Computed values

MoN2 (P6_3/mmc) (+0.8% uniaxial strain along [1-100]) was studied in DFT (PBEsol), where its volume equals 9.3 Å3/atom.

Br2HgI2Li2 (P1) was studied in r2SCAN meta-GGA, where its volume equals 33.3 Å3/atom.

InB4P5 (R3m) was studied in r2SCAN meta-GGA, where its crystallographic density D_x equals 3.625 g/cm^3, its nearest-neighbor distance averaged over all atoms equals 2.015 Å, its lattice constant a equals 3.167 Å, its cell length c equals 49.50 Å and its average nearest-neighbor distance at the 4-coordinate B site equals 1.949 Å.

rock-salt OSr (Fm-3m) (at 16 GPa) was studied in DFT (PBEsol), where its lattice constant a equals 4.921 Å, its crystallographic density D_x equals 5.777 g/cm^3, its nearest-neighbor distance averaged over all atoms equals 2.460 Å, its distance from strontium to the closest atom in its first coordination shell equals 2.460 Å, its maximum distance from Sr to its first-shell neighbors equals 2.460 Å and its ΔV/V_0 equals -11.96 %. Experiment gives OSr (Fm-3m) at ambient pressure a = 5.16 Å (diffraction). Experiment gives OSr (rock salt, Fm-3m) at ambient pressure a density of 4.99 g/cm³ (300 K, X-ray density).

HfZr3N2 (Amm2) was studied in r2SCAN meta-GGA, where its volume equals 15.9 Å3/atom.

ZrPt2SSe5 (P3m1) (+0.75% uniaxial strain along [0001]) was studied in rVV10, where its density of states within about 0.2 eV of the Fermi energy equals 0.135 states/eV per atom, its strain energy per atom equals 0.134 meV/atom and its σ (uniaxial, tension positive) equals 0.264 GPa.

CGa2Mn2Y (P4/mmm) was studied in DFT (PBEsol), where its ΔH_f equals -0.46 eV per atom.

Within B3LYP, AuNO2F6 (P2/m) (at 1.5 GPa) is found to have a calculated E_g^dir of 4.346 eV.